DFT results

## KLaTi2O6 (space group Pmm2)
GGA-PBEsol results
calculated smallest valence-to-conduction band gap at the same k-point: 2.164 eV

## chalcopyrite CuGaSe2
PBE0 results
calculated E_gap: 1.97 eV
expt.: band gap = 1.68 eV (chalcopyrite, 300 K)

## CaCoNiP2 (space group I-4m2), +3.6% uniaxial strain along [001]
GGA-PBEsol results
net spin moment: 0.18 Bohr magnetons per atom

## Fe2Co3Ni3 (space group Pmmm), +4.5% biaxial strain in the (001) plane, other dimensions held
CHGNet 0.3.0 (machine-learned potential) results
E_strain: 34.26 meV atom⁻¹
mean biaxial stress (tension positive): 11.20 GPa

## Si2GeSn (space group R3m), uniaxial strain ε = -1% along [11-20]
r²SCAN results
V/N: 24.0 Å³/atom

## La2Ge (space group P63/mmc)
GGA-PBE results
elastic constant C33: 81.25 GPa
elastic constant C44: 25.13 GPa

## K3Au3Sb2 (space group R-3m)
GGA-PBE results
mass per unit volume: 6.295 g/cm^3
average nearest-neighbor distance: 3.066 Å
unit-cell parameter a: 6.319 Å
lattice constant c: 21.78 Å
mean distance between the K site and its first-shell neighbors: 3.846 Å
expt.: a = 6.198, c = 21.52 Å (diffraction)

## Al3B5N8 (space group Pmm2)
HSE results
calculated smallest valence-to-conduction band gap at the same k-point: 4.868 eV

## InGa3Se2S2 (space group P3m1), uniaxial strain ε = -1% along [11-20]
PBE+D3(BJ) results
average transverse strain: 0.229 %

## hexagonal La2O3 (space group P-3m1), (10-10) plane strained biaxially by +0.75%
WC results
remark: doubtful
hole conductivity effective mass (directional harmonic mean): 1.509 m0

## Si5CGe4 (space group Imm2), (001) biaxial strain, ε∥ = +1.5%, ε⊥ = 0
GFN1-xTB (tight binding) results
lowest zone-center optical phonon frequency (negative if imaginary): -133.4 cm-1

## Nb3AlC2 (space group P63/mmc), +2% biaxial strain in the (0001) plane
GGA-PBEsol results
near-Fermi-level density of states (DOS, window half-width ≈ 0.4 eV): 0.352 states/eV per atom
E_strain: 13.59 meV atom⁻¹
mean biaxial stress (tension positive): 7.964 GPa

## CdSn3O4 (space group Pmm2)
PBE+D3(BJ) results
formation energy from the elements: -1.19 eV/atom

## Co2MoVSb4 (space group P-6m2)
DFT-LDA results
mass per unit volume: 8.956 g/cm^3
average nearest-neighbor distance: 2.541 Å
unit-cell parameter a: 3.675 Å
lattice constant c: 11.91 Å
average Sb-site bond length (6 nearest neighbors): 2.597 Å

## PdTe2 (space group P-3m1)
MACE-MPA-0 (machine-learned potential) results
V/N: 25.4 Å³/atom
expt.: volume = 23.90 Å³/atom (113 K, diffraction)

## Mg2Zn2S3Se (space group P3m1), -1.6% biaxial strain in the (0001) plane
GGA-PBEsol results
lowest zone-center optical phonon frequency (negative if imaginary): 44.82 cm-1
average ε∞: 5.279
polarization-averaged long-wavelength refractive index: 2.298

## GeSiN2O (space group Cm)
PET-OMAD-S+D3(BJ) (machine-learned potential) results
V/N: 12.6 Å³/atom

## Ga4Al2Sb2PN3 (space group Pm), uniaxial strain ε = +0.8% along [001]
GGA-PBEsol results
remark: doubtful
E_strain: 0.408 meV atom⁻¹

## Mg2CdZnTe4 (space group P3m1)
PBE0@PBE results
calculated E_gap: 2.68 eV

## Al3As2Sb (space group Cm)
GGA-PBE results
hole conductivity effective mass (directional harmonic mean): 0.210 m0

## AlGa3N4 (space group P3m1), [11-20] axis strained by -2.25%, remaining dimensions unchanged
GW (G0W0@PBE) results
calculated smallest valence-to-conduction band gap at the same k-point: 3.650 eV
expt.: AlGa3N4 (alloy, P63mc): band gap = 3.95 eV (film, 106 nm, 300 K, spectroscopic ellipsometry)

## ZrSSe, sheet
HSE06@PBE results
E_vac − E_CBM: 4.68 eV

## MnCuTe2 (space group P4/mmm)
GGA-PBEsol results
calculated E_gap: 0.00 eV

## B2 RuGa (space group Pm-3m)
GGA-PBEsol results
V/N: 13.4 Å³/atom
expt.: volume = 13.64 Å³/atom (diffraction)